First-principles data

Cs₃BrI₂ (Cmmm, #65), (100) face, film 6.3 angstroms in thickness | DFT-PBEsol | electron affinity: 1.46 eV
NbMo₃S₈ (Imm2, #44), N incorporated on the S sublattice (N_S) (site 4 of 4), with 6.25% nitrogen | PBE+D3(BJ) (remark: doubtful: the average over energy may be far from the value at the Fermi level itself, and can even change the other way) | density of states within about 0.4 eV of the Fermi level: 0.246 states/eV per atom
HfTa2O6 (P-3m1), (11-20) surface, 5.4 Å film | DFT-PBEsol | surface energy: 1.53 J/m2
FeNi (Pm3̄m, #221) | PET-OMat-S (machine-learned potential) | volume: 11.4 Å³/atom; vs expt.: FeNi (P4/mmm): volume 11.49 Å³/atom (diffraction)
ordered HgS₀.₅Se₀.₅ (P3m1, #156) | PET-MAD-S 1.6 (machine-learned potential) | elastic constant C44: 12.22 GPa | Poisson's ratio (Hill average): 0.370 | longitudinal speed of sound in a polycrystal: 3.008 km/s | transverse speed of sound in a polycrystal: 1.367 km/s | elastic Debye temperature: 151.2 K
L12 ZnPt₃ (Pm3̄m, #221) | RPBE | density of states within about 0.2 eV of the Fermi level: 0.975 states/eV per atom | mean Fermi velocity: 3.826 10⁵ m/s
RuCo (P2/m, #10), (001) face, film 6.4 angstroms in thickness | PW91 | work function: 4.78 eV
MoTaS₃Se (P3m1, #156), As incorporated on the Se sublattice (As_Se), 1/4 substitution | optB88-vdW (remark: doubtful: it includes the strain energy of another functional's geometry) | substitution energy: 1.51 eV
CoNi₂Al₃ (Cmmm, #65), (100) face, film 6.1 angstroms in thickness | DFT-PBEsol | surface energy: 1.89 J/m2
1T-NiTe₂ (P3̄m1, #164), (101̄0) face, film 13.3 angstroms in thickness | DFT (LDA) (remark: doubtful: it includes the strain energy of another functional's geometry) | surface energy: 0.80 J/m2
Sc4InN5 (C2/m), (100) surface, 13.8 Å film | DFT-PBEsol | mean distance to the nearest neighbour: 2.123 Å | distance between the film's outermost nuclei: 12.47 Å | shortest distance between two atoms: 1.997 Å
Ga₆P₃Sb₂As (C2, #5) | revPBE (remark: doubtful: it includes the strain energy of another functional's geometry) | energy of formation: -0.27 eV/atom
MgZn3Sn2Si2O12 (R3) | MACE-MPA-0+D3(BJ) (machine-learned potential) | volume: 10.3 Å³/atom
Hf₃Si₃N₈ (R3, #146), neutral N vacancy (V_N) (next to 1 Si), 28-atom supercell | DFT-PBEsol | mean outward shift of the defect site's first shell of neighbours: -0.094 Å | largest shift of a host atom: 0.564 Å
TaWMo₂ (Cmm2, #35), (010) face, film 11.4 angstroms in thickness | DFT-r2SCAN | density of states within about 0.2 eV of the Fermi level: 0.657 states/eV per atom
Pt₂Ni₃, (100)-oriented film, approximately 8 Å thick, {211} in cubic notation | DFT-PBE | density of states within about 0.2 eV of the Fermi level: 1.659 states/eV per atom | spin polarisation near the Fermi level: -73.07 % | largest spin moment on one atom: 0.902 μB